Simulation summary

PBEsol run on Ag₂PdCoF₆ (#2), (110) facet, 12.8 Å thick film finished: E_surf = 0.6 J m⁻²
HSE06 run on BaIn₂Te₄ (#97), (100) facet, 4.2 Å thick film finished: calculated E_g^dir = 2.489 eV
r2SCAN+SOC run on WRh3Al2 (P4/mmm), (101) surface, 11.0 Å film finished: work function φ = 4.0 eV
vdW-DF-cx run on Ca₂Cr₃O₈ (#12) finished: electronic density of states near the Fermi level (within about 0.4 eV) = 0.446 states/eV per atom, spin polarisation in the vicinity of the Fermi level = 99.98 %, largest local spin magnetic moment μ_spin = 2.024 μB
SCAN run on KIBr₂ (#166) finished: hole effective mass (harmonic mean over directions) = 2.084 m0
PBEsol run on YFe₂Ge₂ (#139), As(Ge), with 10% arsenic (remark: doubtful) finished: total magnetization of the cell = 2.585 μB
r2SCAN run on Al₆PAs₃Sb₂ (#6) finished: ΔH_f = -0.5 eV/atom
r2SCAN+rVV10+SOC run on KLaTa₂O₆ (#225), Ca(K), 1 in every 4 substituted finished: electronic density of states near the Fermi level (within about 0.4 eV) = 0.289 states/eV per atom
r2SCAN run on TaAuAg (P4/nmm) finished: ΔH_f = -0.1 eV/atom
r2SCAN+rVV10 run on Ga₆Al₂P₂SiSb₅ (#1), closely spaced dopants finished: calculated largest gap near E_F = 0.262 eV, calculated E_LUMO − E_HOMO = 0.000 eV
PBEsol run on YMn₂PN (#63), (100) facet, 3.6 Å thick film finished: spin polarisation in the vicinity of the Fermi level = -30.41 %, largest local spin magnetic moment μ_spin = 1.541 μB
PBEsol run on InAl₂Sb₃ (#9), Ge(In), 1 in every 6 substituted finished: calculated largest gap near E_F = 0.277 eV, calculated E_LUMO − E_HOMO = 0.000 eV
HISS run on CoIn₂ (#70), (100) facet, 7.7 Å thick film finished: calculated band gap E_g = 0.0 eV
HSE06 run on K₂YSbTe₄ (#10), neutral Sb(Y), relative to the pure elements, supercell of 32 atoms (remark: doubtful: it includes the strain energy of another functional's geometry) finished: formation enthalpy = 4.2 eV
LDA run on K2YSbSe4 (P2/m), N substituting for Se (next to 1 Sb and 2 Y), 1 in 16 (remark: doubtful: it includes the strain energy of another functional's geometry) finished: substitutional energy = 2.5 eV
HSE06 run on BaPdSn (#198), (001) facet, 10.6 Å thick film (remark: doubtful: it includes the strain energy of another functional's geometry) finished: E_surf = 0.8 J m⁻²
r2SCAN run on Nb₂Mn₃Pt (#166), neutral Mn(Pt), relative to the pure elements, supercell of 24 atoms (remark: doubtful) finished: formation enthalpy = 0.1 eV
HSE06 run on ordered GaP₀.₂₅As₀.₇₅ (#115), N(P), 1 in every 4 substituted (remark: doubtful: it includes the strain energy of another functional's geometry) finished: substitutional energy = 1.6 eV
r2SCAN run on In₃AlN₃P (#156), (11-20) facet, 7.1 Å thick film finished: conduction band minimum below the vacuum level = 4.3 eV
r2SCAN run on NaBaHgBi (#216) finished: unit cell dimension a = 8.145 Å
r2SCAN+rVV10 run on Mn₂Zn₅Ga (#55), neutral V(Mn), relative to the pure elements, supercell of 32 atoms finished: formation enthalpy = 1.2 eV
MS0 run on Ti₂Ni₃Si₄ (#164), Hf(Ti), 1 in every 8 substituted finished: electronic density of states near the Fermi level (within about 0.4 eV) = 0.411 states/eV per atom
r2SCAN run on CaRuO₃ (#63) finished: ΔH_f = -2.0 eV/atom
PBEsol run on Hf₃Fe₈Sn (#8), Mn(Fe) (site 2 of 4), 1 in every 24 substituted finished: electronic density of states near the Fermi level (within about 0.4 eV) = 0.835 states/eV per atom, spin polarisation in the vicinity of the Fermi level = 0.45 %, total magnetization of the cell = 38.53 μB, largest local spin magnetic moment μ_spin = 1.825 μB
r2SCAN+D3(BJ) run on TiMoS₃Te (#156) finished: unit cell dimension a = 3.323 Å, c-axis length = 25.31 Å
r2SCAN run on NaTePO5 (P-1) (remark: doubtful) finished: hole effective mass (harmonic mean over directions) = 1.157 m0
HSE06 run on infinite-layer SrCuO2 (P4/mmm), Re substituting for Sr, 1 in 8 finished: electronic density of states near the Fermi level (within about 0.4 eV) = 0.123 states/eV per atom, spin polarisation in the vicinity of the Fermi level = -21.56 %
DD-RSH-CAM run on delafossite CuGaO₂ (#166), Ag(Cu), with 14.3% silver finished: calculated largest gap near E_F = 3.054 eV, calculated E_LUMO − E_HOMO = 3.054 eV [measured: undoped CuGaO2 (R-3m): band gap 2.55 eV (powder, optical absorption)]
PBEsol run on ordered Cs₀.₂₅Rb₀.₇₅Hg (#1) finished: electronic density of states near the Fermi level (within about 0.4 eV) = 0.587 states/eV per atom, mixing energy relative to CsHg and RbHg in the P-1 structure = 1.663 meV atom⁻¹
HSE12s run on Mg₄ZrAg₅ (#123), (101) facet, 12.4 Å thick film finished: work function φ = 3.8 eV
PBEsol run on Fe₅Ge (#164), (11-20) facet, 4.0 Å thick film finished: electronic density of states near the Fermi level (within about 0.2 eV) = 1.119 states/eV per atom, spin polarisation in the vicinity of the Fermi level = -46.32 %, largest local spin magnetic moment μ_spin = 2.529 μB
SOGGA11 run on SnSi2N4 (Cc), neutral Li interstitial, 28-atom cell, from the pure elements finished: formation enthalpy = 0.7 eV